Compound  observed  Method  Remark  ω_max(Γ) [1/cm]
corundum-type indium(III) sulfide  In2S3 (beta, I41/amd): highest zone-centre phonon = 368 cm⁻¹ (300 K, Raman)  MACE-MPA-0 (machine-learned potential)  without LO-TO splitting  311